Calculated properties

BLYP predicts that TiNbSi4 (space group Amm2) has a density of states N(E) averaged over approximately E_F ± 0.2 eV of 0.406 states/eV per atom.

LAK gives zinc-blende ZnS (space group F-43m) (remark: without LO-TO splitting) a highest optical phonon frequency at Γ of 272 cm-1. Experiment gives ZnS (F-43m) a highest zone-centre phonon of 277 cm⁻¹ (Raman scattering at room temperature).